First-principles data

When BN (space group P-6m2) (+1% [11-20] uniaxial strain) is calculated with DFT-LDA, the theoretical lowest direct band-gap energy E_dir is 4.265 eV. As measured, BN (hexagonal (h-BN), P63/mmc) has a smallest direct gap of 6.45 eV (film, doped, 300 K, photocurrent excitation spectroscopy). When InGa2AlO6 (space group R3) (under biaxial strain of -1.5% in the (0001) plane) is calculated with GGA-PBE, the energy relative to the unstrained structure is 6.681 meV per atom and the mean in-plane stress (negative in compression) is -6.654 GPa. We ran GGA-PBE on W3MoO12 (space group P4) and found that its volume is 14.2 A^3/atom. When LiInHf2O6 (space group Pmm2) is calculated with rev-vdW-DF2, the CBM effective mass is 0.53 m₀. When ScGa2N3 (space group Imm2) is calculated with rVV10 (remark: doubtful), the harmonic average of the effective mass of holes over crystal directions is 1.308 m₀. When InVO3 (space group R3c) (-3.6% strain along the [0001] axis, no transverse cell relaxation) is calculated with GGA-PBEsol (remark: doubtful), the energy relative to the unstrained structure is 8.677 meV per atom. We ran MACE-MPA-0 (machine-learned potential) on PbCaHf2O6 (space group P4/mmm) and found that its elastic tensor component C44 is 62.56 GPa, its isotropic Poisson ratio (VRH) is 0.289, its isotropic aggregate V_P is 5.831 km/s, its isotropic aggregate V_S is 3.177 km/s and its elastic Debye temperature θ_D is 437.1 K. When Pb2ZrTiO6 (space group P4/mmm) is calculated with SCAN, the theoretical band gap E_g is 2.06 eV. When antiperovskite Sr3PbO is calculated with optB88-vdW, the isotropic aggregate V_P is 4.040 km/s, the isotropic aggregate V_S is 2.518 km/s and the elastic Debye temperature θ_D is 273.6 K. We ran optB86b-vdW on AlGaN2 (space group P3m1) (-1.5% strain along the [1-100] axis, no transverse cell relaxation) and found that its CBM effective mass is 0.24 m₀. We ran SevenNet-l3i5 (machine-learned potential) on RuCu (space group P-6m2) and found that its E_form is 0.30 eV per atom. When K2TaBiO6 (space group P4/mmm) (at a pressure of 4 GPa) is calculated with GGA-PBEsol, the a is 4.049 Å, the c is 8.102 Å, the density ρ is 7.052 g/cm3 and the mean nearest-neighbor separation is 2.163 Å. When Nb2RuFe (space group P4/mmm) is calculated with r²SCAN, the net magnetic moment μ is 0.40 μ_B/atom. We ran GGA-PBE on La2PtSnO6 (space group R-3) and found that its density of electronic states g(E) within roughly 0.2 eV on either side of the Fermi level is 0.433 states/eV per atom. When LuNi2B2C (space group I4/mmm) (under biaxial strain of -1.5% in the (001) plane) is calculated with GGA-PBEsol, the volume is 10.1 A^3/atom. When Sc6Se2Te7 (space group C2/m) is calculated with DFT-LDA, the harmonic average of the effective mass of holes over crystal directions is 0.246 m₀. When HfNbSiO6 (space group Imm2) (at the lattice parameters of HfNbTiO6) is calculated with GGA-PBE, the mean nearest-neighbor separation is 2.001 Å and the mean distance between the silicon site and the 8 closest atoms is 2.132 Å. When klockmannite CuSe (space group P63/mmc) (initial space group P63/mmc) is calculated with MACE-MPA-0 (machine-learned potential), the E_form is -0.13 eV per atom. In experiments on it, the formation enthalpy is -39.5 kJ/mol (298 K). We ran optB88-vdW on Ni2As2S3Se3 (space group R3) (on the lattice of Ni2P2S3Se3) and found that its theoretical band gap E_g is 0.00 eV. When a sheet of NiBr2 is calculated with PBEsol+U, the E_vac − E_CBM is 4.50 eV. We ran PW91 on BaSrScTaO6 (space group P42/mmc) (remark: doubtful: it includes the strain energy of another functional's geometry) and found that its energy relative to the F-43m ordering is -1.708 meV per atom. When 10H-ZnS (space group P63mc) (+1.5% uniaxial strain along [0001]) is calculated with DFT-LDA, the volume is 19.2 A^3/atom. In the lab, unstrained ZnS (10-layer polytype, P63mc) shows a volume of 19.76 Å³/atom (diffraction). We ran HSEsol on a two-dimensional (2D) nanosheet of VAsCl and found that its theoretical band gap E_g is 0.00 eV. We ran optB88-vdW on Pb2ZrTaO6 (space group P4/mmm) (at a pressure of 12 GPa) and found that its density of electronic states g(E) within roughly 0.2 eV on either side of the Fermi level is 0.417 states/eV per atom. When MnVO3 (space group R-3) is calculated with GGA-PBE, the volume is 10.3 A^3/atom. We ran GGA-PBEsol on TiTa2W2Cr (space group C2/m) (+2.4% uniaxial strain along [100]) and found that its longest center-to-vertex distance in the Ti coordination polyhedron is 2.592 Å and its average transverse strain is -0.728 %. When CaLaRu2O6 (space group Fm-3m) is calculated with revPBE, the density of electronic states g(E) within roughly 0.2 eV on either side of the Fermi level is 0.495 states/eV per atom, the spin polarization near E_F is -48.64 % and the maximum atom-resolved spin moment is 1.197 μ_B. We ran GGA-PBE on SrCaSn2O6 (space group P4/mmm) and found that its E_form is -2.10 eV per atom. We ran PW91 on Hf2TiNbN4 (space group Pmmm) and found that its density of electronic states g(E) within roughly 0.2 eV on either side of the Fermi level is 0.392 states/eV per atom. We ran PBEsol+D3(BJ) on Ag2CuAl (space group P3m1) (at a pressure of 2.5 GPa) (remark: doubtful: the k-mesh, or the interpolation on it, may be too coarse) and found that its density of electronic states g(E) within roughly 0.2 eV on either side of the Fermi level is 0.201 states/eV per atom and its mean Fermi velocity ⟨v_F⟩ is 10.38 10⁵ m/s. When PbSi5Ge6 (space group C2) is calculated with GFN1-xTB (tight binding), the theoretical lowest direct band-gap energy E_dir is 0.517 eV. We ran MACE-MPA-0 (machine-learned potential) on AgAs2 (space group I4/mcm) and found that its lowest optical-branch frequency at the BZ center (negative for an imaginary mode) is -115.3 cm^-1.